[GGA-PBEsol] calcium zinc arsenide CaZn2As2 (P-3m1), (0001) biaxial strain, ε = -1%: a = 4.083 Å, length of lattice vector c = 6.954 Å, D_calc = 5.303 g/cm3, ⟨dNN⟩ = 2.581 Å, shortest center-to-vertex distance in the Zn coordination polyhedron = 2.486 Å, first-shell Zn bond distance (max.) = 2.588 Å; vs lab value: unstrained CaZn2As2 (CaAl2Si2 type, P-3m1): a = 4.162, c = 7.01 Å (X-ray diffraction), density = 5.06 g/cm³ (X-ray density, X-ray diffraction)
[r²SCAN] magnesium nickel oxide MgNiO2 (I41/amd), (001) biaxial strain, ε = -1% (remark: not the ground state): lowest zone-center optical phonon frequency (negative if imaginary) = 200.9 cm^-1
[HSE] Cr2Sn intermetallic (I4/mmm): lowest zone-center optical phonon frequency (negative if imaginary) = 182.1 cm^-1
[HSE] zinc indium fluoride ZnInF6 (R-3), shear strain of +5.4% between the [0001] and [1-100] directions: calculated energy gap = 0.0 eV
[LDA] zinc indium selenide (P-42m), (001) biaxial strain, ε = -2%: atomic volume = 25 A^3/atom; vs lab value: unstrained ZnIn2Se4 (I-4): volume = 26.60 Å³/atom (diffraction)
[PET-OMAD-S+D3(BJ) (machine-learned potential)] GeHfO4 (P21/c): lowest zone-center optical phonon frequency (negative if imaginary) = 58.17 cm^-1, average lattice thermal conductivity at 300 K = 6.562 W/m-K, average lattice thermal conductivity of the isotopically pure crystal at 300 K = 6.616 W/m-K
[GGA-PBEsol] Tl4As3Bi (Amm2): D_calc = 7.940 g/cm3, ⟨dNN⟩ = 2.732 Å, a = 4.466 Å, unit cell dimension b = 9.058 Å, length of lattice vector c = 12.94 Å, average distance from the Tl site to its 4 nearest neighbors = 2.773 Å
[MACE-MPA-0 (machine-learned potential)] Fe2Ni3 (I4/mmm): E_form = -0.1 eV per atom